Computed values

| Formula | Space group | Case | Theory | Remark | Result | experiment |
|---|---|---|---|---|---|---|
| MoZrS4 | Cmmm | - | PBEsol | - | formation energy -0.92 eV/atom | - |
| ZrNbO4 | P21/m | 6 GPa | PBEsol | - | volume 10.4 Å³/atom | - |
| Na2CaSe2 | Ibam | - | mBJ | - | theoretical smallest direct gap 4.098 eV | - |
| HfTi2TaN4 | P3m1 | sheared by +5.4% between the [0001] and [1-100] axes | PET-OMAD-S (machine-learned potential) | - | energy relative to the unstrained cell 10.78 meV/atom; shear stress 6.243 GPa | - |
| WSTe | R3m | - | PBE+D3(BJ) | - | lattice constant a 3.324 Å; lattice constant c 19.13 Å; density 9.345 g/cm³; mean distance to the nearest neighbour 2.523 Å | - |
| pre-perovskite PbTiO3 | I4/m | - | optB88-vdW | - | hole mass (harmonic mean over directions) 1.391 m_e | - |
| NaCl-type yttrium monosulphide | - | - | SevenNet-l3i5 (machine-learned potential) | - | volume 21.3 Å³/atom | volume = 20.65 Å³/atom (diffraction) |
| GaAl2As3 | P3m1 | -0.8% uniaxial strain along [1-100] | PET-OMAD-S+D3(BJ) (machine-learned potential) | - | volume 22.1 Å³/atom | - |
| PtCu2Al3 | P4/mmm | - | LDA | - | density of states within about 0.2 eV of the Fermi level 0.266 states/eV per atom | - |
| Ru6GeSi | P4/mmm | - | PET-OMat-S (machine-learned potential) | - | lowest optical phonon at the zone centre (negative if imaginary) -73.04 cm⁻¹ | - |
| Rb2NiF6 | Fm-3m | +3% biaxial strain in the (001) plane, other dimensions held | PBEsol | - | mean distance to the nearest neighbour 2.068 Å; shortest distance from F to its first shell of neighbours 1.790 Å; longest distance from F to its first shell of neighbours 1.792 Å | - |
| GaSbSeTe2 | - | sheet | PBE | doubtful | electron affinity 4.60 eV | - |
| GaGe | F-43m | - | optB86b-vdW | - | density of states within about 0.2 eV of the Fermi level 0.594 states/eV per atom; mean Fermi velocity 7.437 10⁵ m/s | - |
| hexagonal La2O2S | P-3m1 | +0.75% biaxial strain in the (0001) plane | PBE | - | lattice constant a 4.093 Å; lattice constant c 6.918 Å; density 5.655 g/cm³; mean distance to the nearest neighbour 2.536 Å; shortest distance from S to its first shell of neighbours 3.058 Å; longest distance from S to its first shell of neighbours 3.058 Å | unstrained La2O2S (hexagonal, P-3m1): a = 4.045 Å, density = 5.81 g/cm³ |
| BaSrTi2O6 | P4/mmm | - | HSE06 | - | theoretical band gap 3.14 eV | Ba0.5Sr0.5TiO3 (alloy, Pm-3m): optical gap = 3.05 eV (film, spin-coated at 5500 rpm on Si, annealed at 850 C, Tauc plot from reflectance) |
| GeSiC2 | R3m | - | BLYP | - | formation energy 0.09 eV/atom | - |
| Li2ZrTeO6 | R3 | - | LDA | doubtful | hole mass (harmonic mean over directions) 2.535 m_e | - |
| nickelous bromide | R-3m | - | rev-vdW-DF2 | - | lattice constant a 3.646 Å; lattice constant c 18.14 Å; density 5.213 g/cm³; mean distance to the nearest neighbour 2.532 Å | a = 3.708 Å (CdCl2 type), density = 5.098 g/cm³ (trigonal) |
| Zn5Se4Te | Imm2 | - | optB88-vdW | - | bulk modulus 54 GPa | - |
| Ir6Pt | R-3m | +1% [0001] uniaxial strain | GFN1-xTB (tight binding) | - | volume 15.7 Å³/atom | - |
| rubidium hexafluoroantimonate | R-3 | constrained to the RbAsF6 lattice | r²SCAN | - | lowest optical phonon at the zone centre (negative if imaginary) 92.95 cm⁻¹; mean electronic relative permittivity 2.085; long-wavelength refractive index (mean over directions) 1.444; birefringence (extraordinary less ordinary index) 0.014 | - |
| ZrPt6Si6 | P6/mmm | 10 GPa | PBE | - | density of states within about 0.4 eV of the Fermi level 0.449 states/eV per atom | - |
| FePt3B2 | Fmm2 | - | PBE | - | volume 11.8 Å³/atom | - |
| rhombohedral BiAlO3 | R3c | 2.5 GPa | LAK | - | theoretical smallest direct gap 3.669 eV | - |